Formula & Symmetry & Case & experiment & Theory & Volume [Å³/atom] \\
\hline
rock-salt LaTe & - & -1.5% biaxial strain in the (111) plane & unstrained LaTe (Fm-3m): volume = 33.22 Å³/atom (diffraction) & GGA-PBEsol & 32.4 \\
Al & Fm$\bar{3}$m & +1% uniaxial strain along [001] & unstrained Al (Fm-3m): volume = 16.41 Å³/atom (diffraction) & vdW-DF & 17.2 \\
Cu$_{2}$SrAs$_{2}$ & I4/mmm & - & - & MACE-MPA-0 (machine-learned potential) & 19.1 \\
TiZr$_{2}$NbN$_{4}$ & P4/mmm & - & - & GGA-PBEsol & 10.9 \\